* LaZrN2 [R-3m], +2.25% biaxial strain in the (0001) plane: WC calculated band gap 0.0 eV
* ZrSnPtSe₆ [P3m1], +3% biaxial strain in the (0001) plane: rVV10 calculated band gap 0.0 eV
* AuScBrI₃ [P1]: r²SCAN+D3(BJ) calculated band gap 2.4 eV
* C₅H₄F₂OS₂ [C2/c]: HSE06+D3(BJ) calculated band gap 4.5 eV
* CTe₂ (carbon ditelluride) [Cmce], at 6 GPa: vdW-DF-C09 calculated band gap 0.0 eV
* CuGaClBr₃ [P1]: hybrid DFT (HSE06) calculated band gap 3.5 eV
* PdNb₂S₆ [C2/m], +2% uniaxial strain along [010], other dimensions held: HSE06+D3(BJ) (remark: doubtful) calculated band gap 0.3 eV
* Rh₄Pd₅ [I4/mmm]: rMS-RPBEl calculated band gap 0.0 eV
* Y₅NiSe₄ [I4/m], +2.4% biaxial strain in the (001) plane, other dimensions held: hybrid DFT (HSE06) calculated band gap 0.0 eV
* Mg2TaN3 [C2/m]: hybrid DFT (HSE06) calculated band gap 2.1 eV
* Ca₂ZrTaO₆ [Fm3̄m]: hybrid DFT (HSE06) calculated band gap 0.0 eV
* CSi₅ [R32]: PBE0 calculated band gap 1.6 eV
* Nb₅Co₂ [I4/mmm]: hybrid DFT (HSE06) calculated band gap 0.0 eV
* SbO₂IF₈ [P2₁/c], at 4 GPa: HSE06+D3(BJ) calculated band gap 5.0 eV
* Cs₂CrClBr₅ [I4mm], spins alternating (101) planes: hybrid DFT (HSE06) calculated band gap 0.0 eV
* Cd₅Hg₂Te₇ [R3m]: TM calculated band gap 0.3 eV
* FeRhCu [P4/nmm], on the lattice of FeRhPd: DFT (PBEsol) calculated band gap 0.0 eV
* C₄H₈N₂O₂Se [P1̄], +3% uniaxial strain along [010]: HSE06+D3 calculated band gap 3.5 eV
* NbAs₂ (niobium diarsenide) [C2/m], -3% biaxial strain in the (100) plane, other dimensions held: hybrid DFT (HSE06) calculated band gap 0.0 eV; vs lab value: unstrained NbAs2 (C2/m): band gap 0 eV (a metal, no gap)
* ScPb2TaO6 [P4/mmm]: hybrid DFT (HSE06) calculated band gap 3.2 eV
* Fe₅Pb [P4/mmm]: r²SCAN+SOC calculated band gap 0.0 eV
* MgHgGe2P4 [I-4], -2.4% uniaxial strain along [001]: hybrid DFT (HSE06) calculated band gap 1.8 eV
* Ca₂LaBiO₆ [C2/m]: r²SCANh calculated band gap 2.8 eV
* CrFCl2 [Immm], +1% biaxial strain in the (001) plane: DD-r²SCANH calculated band gap 4.2 eV
* Pb₄GeS₄Se [R3m], on the lattice of Sn4GeS4Se: DFT (r2SCAN) calculated band gap 0.2 eV
* K₂NiPbO₄ [P2/m]: hybrid DFT (HSE06) calculated band gap 2.5 eV
* In₂O₂ClBr [Pmm2]: rev-vdW-DF2 calculated band gap 2.0 eV
* Cs₃AsO₂S₂ [Imm2]: DSH calculated band gap 5.6 eV
* Y4Co2Sn5 [C2/m]: DFT (PBEsol) calculated band gap 0.0 eV
* C28H32CdO9 [C2]: GW (G₀W₀@r²SCAN) calculated band gap 5.1 eV
* FePS4 [C2/m]: DFT-LDA calculated band gap 0.0 eV
* Ni₆AgAu [P4/mmm], no spin: WC calculated band gap 0.0 eV